DFT results

formula; space group; case; method; remark; result; expt.
hexagonal close-packed aluminium; -; -2.4% biaxial strain in the (0001) plane, other dimensions held; DFT-PBE; without LO-TO splitting; highest-frequency Γ mode without LO–TO splitting 325 cm-1; -
Mg2CdZnO4; P3m1; +2% biaxial strain in the (11-20) plane; PET-OMat-S (machine-learned potential); -; "strain energy per atom 5.713 meV/atom; ⟨σ∥⟩ (tension positive) 3.485 GPa"; -
CaZn₂O₃; #5; -; rigid-ion Morse (force field); -; cell volume per atom 13 Å³/atom; -
ordered InP₀.₅As₀.₅; #115; +1.5% biaxial strain in the (001) plane; PET-OMAD-S (machine-learned potential); -; "strain energy per atom 2.820 meV/atom; ⟨σ∥⟩ (tension positive) 1.100 GPa"; -
RbTlTe; #62; -; DFT-HSE06; -; calculated lowest direct bandgap 1.978 eV; -
beta-diplatinum silicide; -; -1.2% biaxial strain in the (0001) plane; DFT-PBEsol; -; strain along the (0001) plane normal 1.994 %; -
VW₂CN₂; #156; at 2 GPa; DFT-PBEsol; -; calculated bandgap energy 0.0 eV; -
gamma-Ge3N4; Fd-3m; -; DFT-PBEsol; doubtful: it includes the strain energy of another functional's geometry; ΔE (vs. P63/m phase) 54.59 meV/atom; -
BaSnS₂; #14; -1% uniaxial strain along [010]; DFT-PBEsol; -; "wavenumber of the lowest-lying optical phonon at the Brillouin zone centre (negative if imaginary) 25.00 cm-1; average electronic part of the relative permittivity 7.845; long-wavelength refractive index n∞ averaged over polarisation directions 2.801"; -
stannite-type copper zinc tin sulphide; -; +1.6% uniaxial strain along [001]; DFT-HSE06; -; calculated lowest direct bandgap 1.186 eV; -
SnS2; -; sheet, +4.5% biaxial strain in its plane; DFT (LDA); -; CBM effective mass 0.39 m_e; -
Heusler AuAgZn₂; -; -; DFT-PBEsol; without LO-TO splitting; highest-frequency Γ mode without LO–TO splitting 156 cm-1; -
germanium(II) selenide (GeSe); -; two-dimensional (2D) nanosheet, -3% biaxial strain in its plane; DFT (LDA); doubtful: the k-points may have missed a band edge, or a crossing of bands; valence band maximum below the vacuum level 3.9 eV; -
fresnoite-type Ba₂VSi₂O₈; -; -; PBE+U; -; cell volume per atom 15 Å³/atom; volume 14.53 Å³/atom (diffraction)
ordered MoTe₁.₅S₀.₅; -; two-dimensional (2D) nanosheet, +4.8% biaxial strain in its plane; optB88-vdW; -; calculated bandgap energy 0.3 eV; -
WS2; P63/mmc; +3% uniaxial strain along [1-100]; PET-OMat-S+D3(BJ) (machine-learned potential); -; "strain energy per atom 10.33 meV/atom; stress along the uniaxial loading direction (positive for tension) 6.214 GPa"; -
bismuth manganese trioxide (BiMnO₃); #99; -; rev-vdW-DF2; -; "ρ 8.170 g/cm³; mean nearest-neighbour (NN) spacing 2.016 Å; cell parameter a 3.689 Å; length of lattice vector c 4.659 Å; mean distance between the manganese site and the 5 closest atoms 1.922 Å"; BiMnO3 (perovskite): density 8.43 g/cm³ (from unit-cell volume)
chalcopyrite MgSnAs2; I-42d; -; PET-OMat-S (machine-learned potential); -; formation energy per atom -0.3 eV atom⁻¹; -
Pd2GeSi; P4/mmm; at 8 GPa; revTPSS; -; DOS within ~0.2 eV of EF 0.372 states/eV per atom; -
ordered SbP₀.₅As₁.₅Ga; #8; -; DFT-PBEsol; -; cell volume per atom 24 Å³/atom; -
InGaO₃; #8; -; PBE0@PBE; -; calculated bandgap energy 3.7 eV; InGaO3 (β-Ga2O3 type, C2/m): band gap 3.3 eV (approximate)
indium(II) selenide (InSe); #58; started as P21/c; DFT (LDA); -; formation energy per atom -0.5 eV atom⁻¹; InSe (phase not stated): formation enthalpy -118 kJ/mol, or -0.6115 eV/atom (powder, 298.15 K, uncertainty 13 kJ/mol, auxiliary data not documented, oxygen combustion calorimetry)
ZnSnO3; R32; at 5 GPa; DFT-PBEsol; -; "cell parameter a 5.237 Å; length of lattice vector c 14.05 Å; ρ 6.929 g/cm³; mean nearest-neighbour (NN) spacing 2.016 Å; minimum first-shell distance around Sn 2.027 Å; longest Sn–neighbour distance in the first coordination sphere 2.129 Å"; -
Bi₂CoNiO₆; #99; +1% uniaxial strain along [001]; rev-vdW-DF2; -; ⟨ε⊥⟩ -0.210 %; -